Computed values

Crystal	Space group	Case	Theory	Remark	Result	measured
CdI2-type tin diselenide	-	-	LDA	-	calculated energy band gap 0.18 eV	band gap 1.0 eV (1T layered hexagonal (trigonal), optical absorption)
V2InC	P63/mmc	+3% biaxial strain in the (0001) plane	r²SCAN	-	volume 13.7 Å^3/atom	-
Ti	P6/mmm	+1.6% biaxial strain in the (11-20) plane	GGA-PBEsol	-	volume 16.8 Å^3/atom	unstrained Ti (P63/mmc): volume 17.66 Å³/atom (diffraction)
TaNb<sub>3</sub>C<sub>2</sub>N<sub>2</sub>	I4/mmm, tetragonal	-1% equibiaxial strain in (001)	r²SCAN	-	volume 10.8 Å^3/atom	-
rock-salt indium arsenide	Fm-3m, cubic	-	r²SCAN	-	volume 23.0 Å^3/atom	InAs (F-43m): volume 27.79 Å³/atom (diffraction)
In3NPAs	Cm	-	MACE-MPA-0 (machine-learned potential)	-	minimum optical phonon frequency ω<sub>min</sub> at the Γ point (imaginary modes negative) 43.11 cm-1	-
InVC<sub>2</sub>	P3m1, trigonal	uniaxial strain ∥ [0001]: +1%	PET-MAD-S 1.6 (machine-learned potential)	-	volume 13.9 Å^3/atom	-
Au	Fm-3m	-	r2SCAN+rVV10	-	mean density of states in a window of roughly ±0.2 eV centred on E<sub>F</sub> 0.271 states/eV per atom; ⟨v<sub>F</sub>⟩ 14.17 10⁵ m/s; Hill shear modulus 20.69 GPa; Hill Young's modulus E<sub>H</sub> 59.60 GPa; elastic constant C<sub>11</sub> 181.5 GPa; elastic constant C<sub>12</sub> 157.9 GPa	shear modulus 28.5 GPa (polycrystal, hard drawn), Young's modulus 78 GPa (293 K), C11 187 GPa (fcc, single crystal), C12 163.8 GPa (single crystal)
PbZnS2	R-3m	-	GGA-PBEsol	-	unit cell dimension a 3.818 Å; c 19.28 Å; density ρ 6.891 g/cm³; nearest-neighbor distance averaged over all atoms 2.651 Å	-
ZrMo<sub>3</sub>C<sub>2</sub>N<sub>2</sub>	P-3m1, trigonal	-	PET-OMAD-S (machine-learned potential)	-	formation energy -0.35 eV/atom	-
SnSi<sub>2</sub>	Fm-3m, cubic	-	LDA	doubtful: it includes the strain energy of another functional's geometry	energy relative to the P3m1 phase 559.5 meV per atom	-
InGa<sub>5</sub>N<sub>6</sub>	Cm, monoclinic	+3% equibiaxial strain in (001)	PET-OMAD-S (machine-learned potential)	-	volume 12.4 Å^3/atom	-
CrSe<sub>3</sub>	Ama2, orthorhombic	-	PBE+D3(BJ)	doubtful	volume 23.3 Å^3/atom	-
CuSe<sub>2</sub>NbO<sub>7</sub>	Cmcm, orthorhombic	-	SCAN	doubtful: it includes the strain energy of another functional's geometry	formation energy -1.43 eV/atom	-
layered perovskite LiLaNb<sub>2</sub>O<sub>7</sub>	I-4m2, tetragonal	-	GGA-PBEsol	-	calculated energy band gap 1.59 eV	-
SnGeS<sub>2</sub>	R3m, rhombohedral	-	GLLB-SC	-	orientationally averaged effective hole mass (harmonic average) 0.225 m₀	-
Zr2N2O	C2/m	-	GGA-PBE	-	volume 12.3 Å^3/atom	-
SnBeTe2	R-3m	at 3 GPa	r2SCAN+D3(BJ)	-	calculated energy band gap 0.00 eV	-
Na<sub>2</sub>Be<sub>2</sub>O<sub>3</sub>	P2<sub>1</sub>/c, monoclinic	strained +3.38% in shear between [001] and [010]	GGA-PBEsol	-	strain energy per atom 2.721 meV per atom; shear stress 2.867 GPa	-
SnSi<sub>2</sub>O<sub>6</sub>	C2, monoclinic	uniaxial strain ∥ [001]: +1%	GGA-PBEsol	-	unit cell dimension a 9.151 Å; b-axis length 4.872 Å; c 5.744 Å; density ρ 3.514 g/cm³; nearest-neighbor distance averaged over all atoms 1.663 Å; shortest bond length from Si to its first coordination sphere 1.625 Å	-
LiTaO<sub>3</sub> (lithium tantalate)	Cmcm, orthorhombic	-1% equibiaxial strain in (100)	GGA-PBEsol	-	longest center-to-vertex distance in the Li coordination polyhedron 2.062 Å; lattice strain perpendicular to the (100) planes 0.851 %	-
Co<sub>2</sub>RuSi	Fm-3m, cubic	-	PET-OMat-S (machine-learned potential)	-	volume 11.9 Å^3/atom	-
CsLi<sub>3</sub>S<sub>2</sub>	P-3m1, trigonal	biaxially strained by +2% in the (0001) plane, cell otherwise fixed	HSE06@PBE	-	calculated direct band gap 3.762 eV	-
Ti4Si3Ge	Fmmm	+2.4% uniaxial strain along [001]	MACE-MPA-0 (machine-learned potential)	-	volume 15.1 Å^3/atom	-